cubic TiBaO3 in Pm-3m, cubic
functional: TPSS
mean electron mass: 0.59 m_e
experimental value: TiBaO3 (phase not stated): electron mass = 10 m_e (smallest effective mass, slightly oxygen-deficient)

rhombohedral perovskite GaLaO3, +1.5% biaxial strain in the (0001) plane
functional: PET-OMAD-S (machine-learned potential)
volume: 12.2 Å³/atom
experimental value: unstrained GaLaO3 (R-3c): volume = 11.91 Å³/atom (diffraction)

orthorhombic GeSi3O8 in Cmmm, orthorhombic, +1.5% biaxial strain in the (001) plane
functional: PBEsol
calculated smallest direct gap: 3.678 eV

trigonal HgCdTe2 in P3m1, trigonal, +1% uniaxial strain along [11-20]
functional: Stillinger-Weber (force field)
energy relative to the unstrained cell: 0.499 meV/atom
uniaxial stress, positive in tension: 0.467 GPa